Simulation summary

Within DFT-PBEsol, lithium silver antimonide (Li2AgSb) [No. 216] is found to have a volume per atom of 17.5 Å³ per atom. In the lab, it shows a volume of 17.83 Å³/atom (diffraction).

Within DFT-PBE, a neutral Hg-on-Pd antisite in Cs2PdHgI6 [I4/mmm] (40-atom cell) is found to have a mean radial shift ⟨Δr⟩ of the defect's first neighbours (negative if inward) of 0.237 Å and a maximum change in position of a host atom of 0.237 Å.

Gold on the platinum site (next to 2 Pd, 2 Pt and 6 Si) in platinum palladium nickel silicide (Pt2PdNiSi4) [No. 6] (25% Au) was studied in DFT-PBEsol, where its average DOS within approximately ±0.4 eV of the Fermi level equals 0.301 states/eV per atom.

Within DFT (LDA), iridium on the platinum site in Fe-Pt-Ni compound FePtNi6 [No. 123] (1 in 4) is found to have an average DOS within approximately ±0.4 eV of the Fermi level of 1.343 states/eV per atom, a spin polarisation near the Fermi level of -41.47 %, a net spin magnetic moment per cell of 26.53 μB and a maximum local spin moment of 2.773 μB.

The (11-20) facet of Ni-Fe compound NiFe [No. 187] (8.6 Å film) was studied in DFT-PBE (remark: doubtful: it includes the strain energy of another functional's geometry), where its surface formation energy equals 2.55 J/m^2.

GeSi3C3Sn [No. 156] was studied in DFT-PBEsol, where its average DOS within approximately ±0.4 eV of the Fermi level equals 0.121 states/eV per atom.

A neutral tantalum vacancy defect (site 1 of 2) in ordered Ta0.6Nb0.4C [No. 166] (40-atom cell) was studied in DFT-PBE, where its average DOS within approximately ±0.4 eV of the Fermi level equals 0.312 states/eV per atom.

niobium tungsten molybdenum selenide (NbW2MoSe8) [No. 187] was studied in rev-vdW-DF2, where its average DOS within approximately ±0.4 eV of the Fermi level equals 0.217 states/eV per atom.